Simulation summary

At the MACE-MPA-0 (machine-learned potential) level, CuCaO2 (P4/mmm) shows a volume of 12.1 A^3/atom.
At the LAK level, AgGa (Pm-3m) shows a volume of 19.1 A^3/atom. When AgGa (Pm-3m) is measured, the volume is 15.94 Å³/atom (diffraction).